First-principles data

Crystal & Symmetry & System & Method & Calculated smallest direct gap [eV] & observed \\
\hline
RuAsSe & P2_1/c & - & optB88-vdW & 0.946 & - \\
chalcostibite copper antimony disulfide & - & under uniaxial strain of +3.6% in the [100] direction, other dimensions fixed & r2SCAN+D3(BJ) & 1.012 & unstrained CuSbS2 (orthorhombic chalcostibite, Pnma): smallest direct gap = 1.41 eV (powder, UV-VIS-NIR diffuse reflectance) \\
B-vanadium pentoxide & C2/c & (010) biaxial strain, ε = +4.5% & AM05 & 1.561 & unstrained V2O5 (Pmmn): smallest direct gap = 2.3 eV (powder, diffuse reflectance) \\
RbK4AuBi2 & R-3m & - & r2SCAN+D3(BJ) & 1.025 & - \\